NaCaBr3 (Pm-3m) | TPSS | electron band mass 0.44 m0
HfZrTiGeO₈ (No. 82), uniaxial strain ∥ [001]: -0.75% | PBEsol | average transverse strain 0.167 %
Li2WCr3O8 (Cmc21) | PBE+U | average volume per atom 10.6 Å3/atom
ordered Si₀.₅Ge₀.₅ (No. 119), uniaxial strain ∥ [110]: +3% | GFN1-xTB (tight binding) | elastic strain energy 5.352 meV/atom | uniaxial stress (tension positive) 2.544 GPa
Sr₅Fe₂IrO₁₀ (No. 139) | r²SCAN | maximum local spin moment 3.790 Bohr magnetons
NbP (No. 109), -1% (001) biaxial strain | PBEsol | unit-cell parameter a 3.286 angstrom | c 11.40 angstrom | theoretical density 6.683 g/cm^3 | average nearest-neighbour interatomic distance 2.510 angstrom | distance from phosphorus to the closest atom in its first coordination shell 2.510 angstrom | maximum distance from P to its first-shell neighbors 2.513 angstrom; vs expt.: unstrained NbP (non-centrosymmetric tetragonal, I41md): a = 3.335, c = 11.379 Å (300 K, powder XRD); unstrained NbP (tetragonal, I41md): density 6.5 g/cm³ (298 K)
Pb2MgS2Se (P3m1), on the lattice of Pb2CdS2Se | HSE06 | theoretical minimum vertical band gap 1.202 eV
KLaTiO4 (P4/nmm) | HSE06 | theoretical minimum vertical band gap 4.184 eV; vs expt.: band gap 4.09 eV (powder)
B2 RhIn | PBE | mean density of states in a window of roughly ±0.2 eV centred on EF 0.548 states/eV per atom | ⟨vF⟩ 3.868 10⁵ m/s
LaSb₂ (No. 63), -0.5% (001) biaxial strain | CHGNet 0.3.0 (machine-learned potential) (remark: doubtful: it relaxed to a cell whose proportions differ from the given one's by over 8%) | average volume per atom 30.2 Å3/atom
Gd₂GaAl₂ (No. 43) | PBE+U | maximum local spin moment 7.050 Bohr magnetons
Zr₃STe₅ (No. 156), -2% (0001) biaxial strain | PBE+D3(BJ) | mean density of states in a window of roughly ±0.2 eV centred on EF 0.350 states/eV per atom | elastic strain energy 5.991 meV/atom | mean biaxial stress (tension positive) -1.915 GPa
laitakarite (Bi4Se3) (R-3m) | rev-vdW-DF2 | average volume per atom 30.7 Å3/atom; vs expt.: volume 30.08 Å³/atom (diffraction)
ordered Zr₀.₂₅Ti₀.₇₅O₂ (No. 8), +2.4% (100) biaxial strain | r2SCAN+D3(BJ)-ATM | elastic strain energy 11.40 meV/atom | mean biaxial stress (tension positive) 5.870 GPa
SnGeSb₄S₈ (No. 8) | LDA (remark: doubtful: it includes the strain energy of another functional's geometry) | ΔEf -0.28 eV per atom
Sn7Si (P-43m) | PBEsol | average volume per atom 33.0 Å3/atom
ordered AlP₀.₅As₀.₅ (No. 160), -3.6% biaxial strain in (112̄0), no Poisson relaxation | r²SCAN | elastic strain energy 38.29 meV/atom | mean biaxial stress (tension positive) -8.358 GPa
Sn₂TiSiO₈ (No. 119) | PBE+U | electron band mass 0.38 m0
ordered Zr₀.₂₅Ti₀.₇₅Si (No. 25) | PBE | unit-cell parameter a 3.684 angstrom | cell length b 7.496 angstrom | c 4.573 angstrom | theoretical density 4.565 g/cm^3 | average nearest-neighbour interatomic distance 2.622 angstrom
RuPt (No. 166), -0.5% (0001) biaxial strain | r²SCAN | relative change in the (0001) interplanar spacing 0.337 %
2H-PbI₂, +3% (0001) biaxial strain | PBE0 | theoretical minimum vertical band gap 3.504 eV; vs expt.: unstrained PbI2 (P-3m1): band gap 2.53 eV (low temperature, exciton energy plus binding energy, exciton spectroscopy)
MnFePtCo (No. 47) | PBEsol | average volume per atom 12.0 Å3/atom
InGaNSb (No. 156), -3% (0001) biaxial strain | MACE-MPA-0 (machine-learned potential) | elastic strain energy 10.41 meV/atom | mean biaxial stress (tension positive) -2.402 GPa
LiBiO3 (R-3c) | SevenNet-0 (machine-learned potential) | Voigt–Reuss–Hill shear modulus 51.39 GPa | E_Hill 131.3 GPa | elastic stiffness coefficient c11 178.2 GPa | elastic stiffness coefficient c12 73.46 GPa | elastic stiffness coefficient c13 66.37 GPa | elastic stiffness coefficient c33 129.6 GPa